We ran r²SCAN+D3(BJ) on Ba2MgBi2 (Cmc21) and found that its enthalpy of formation is -1.02 eV atom⁻¹. When monoclinic Pb6 S5 Se1 (C2/m, monoclinic) is calculated with r²SCAN+SOC, the enthalpy of formation is -0.56 eV atom⁻¹. When tetragonal C1 Cr1 Fe2 Sn1 (P4/mmm, tetragonal) (+3% [001] uniaxial strain) is calculated with mBEEF, the volume per atom is 12.5 Å^3/atom. When cubic Na2 Rh1 (Fm-3m, cubic) is calculated with hybrid DFT (HSE06) (remark: doubtful: the run may have ended in a false, metastable or unconverged electronic or spin state), the computed E_gap is 0.00 eV. We ran DFT (r2SCAN) on tetragonal Ag1 Ir1 La2 (P4/mmm, tetragonal) and found that its density ρ is 9.645 g/cc, its ⟨d_NN⟩ is 3.185 angstrom, its cell parameter a is 5.166 angstrom, its unit-cell edge length c is 3.728 angstrom and its average of the 8 shortest interatomic distances from the La site is 3.185 angstrom. We ran RPA@r²SCAN on Zr2NiAg (Fm-3m) and found that its enthalpy of formation is -0.09 eV atom⁻¹. We ran LAK on orthorhombic C1 N4 Sn2 (Aea2, orthorhombic) (-1.2% [001] uniaxial strain) and found that its computed E_gap is 2.38 eV. When tetragonal Ag2 Ge1 Hg1 Te4 (I-4, tetragonal) ((001) in-plane biaxial strain of +1.5%) is calculated with DFT (r2SCAN), the frequency of the lowest Γ-point optical mode (negative values denote imaginary frequencies) is 19.75 cm^-1. When trigonal In2 Mg2 S2 Se3 (P-3m1, trigonal) is calculated with rVV10, the m_h* (harmonic average over directions) is 0.416 m₀, the G_VRH is 16.80 GPa, the Young's modulus (Voigt–Reuss–Hill average) is 43.94 GPa, the C11 is 75.84 GPa and the C12 is 31.49 GPa. When hexagonal nickel dioxide (P6_3mc, hexagonal) is calculated with PBEsol+DMFT, the largest persistent d-electron local moment in the paramagnet is 0.000 Bohr magnetons and the max. d-shell μ_inst is 1.191 Bohr magnetons. We ran DFT-PBEsol on orthorhombic Fe1 Mn1 Nb4 Ta4 (Cmmm, orthorhombic) (remark: without LO-TO splitting) and found that its highest-frequency Γ mode without LO–TO splitting is 254 cm^-1. When tetragonal Hf1 Pt2 Sr1 (P4/mmm, tetragonal) is calculated with hybrid DFT (HSE06), the Debye temperature from elastic constants is 215.5 K. When tetragonal F1 H2 Na2 Rb1 (I4/mmm, tetragonal) is calculated with rSCAN, the volume per atom is 18.0 Å^3/atom. We ran WC on rhombohedral Hf1 Mg1 O6 Y2 (R-3, rhombohedral) and found that its computed E_gap is 4.43 eV. We ran PET-OMAD-S (machine-learned potential) on tetragonal Nb2 V1 (I4/mmm, tetragonal) and found that its frequency of the lowest Γ-point optical mode (negative values denote imaginary frequencies) is 155.3 cm^-1. We ran rVV10 on monoclinic germanium(IV) sulfide (P2_1/c, monoclinic) and found that its volume per atom is 24.5 Å^3/atom. In the lab, GeS2 (I-42d) shows a volume of 22.88 Å³/atom (diffraction).